Mg4As2O9 in P-3, trigonal, at 2 GPa
functional: HSE03
theoretical smallest direct gap: 2.807 eV

TaNbCN in P-6m2, hexagonal, -1% biaxial strain in the (0001) plane
functional: DFT-PBEsol
lattice constant a: 2.948 Å
lattice constant c: 11.45 Å
density: 11.56 g/cm³
mean distance to the nearest neighbour: 2.204 Å
shortest distance from Nb to its first shell of neighbours: 2.204 Å
longest distance from Nb to its first shell of neighbours: 2.248 Å

M'-YTaO4 in P2/c, +1.6% biaxial strain in the (001) plane, other dimensions held
functional: HSE06@PBE
theoretical band gap: 5.99 eV
experiment: YTaO4 (P2/c): optical gap 5.1 eV (at an unstated temperature, from absorption and luminescence, on a powder)

GeSi2 in C2/c, -2.4% biaxial strain in the (001) plane
functional: GFN1-xTB (tight binding)
volume: 22.0 Å³ per atom

Sr2MgWO6 in P4/mcc, tetragonal
functional: revPBE
remark: doubtful
mean electron mass: 1.41 electron masses

ReSTe in P-6m2, hexagonal, at 4 GPa
functional: PBE+D3(BJ)
change in volume: -6.914 %

MgIn3 in Pm-3m, cubic
functional: vdW-DF-cx
lowest optical phonon at the zone centre (negative if imaginary): 59.25 cm⁻¹

ZrGeO4 in R-3m, rhombohedral, +3.6% shear strain between [1-100] and [0001]
functional: DFT-PBEsol
energy relative to the unstrained cell: 1.534 meV/atom
shear stress: 0.536 GPa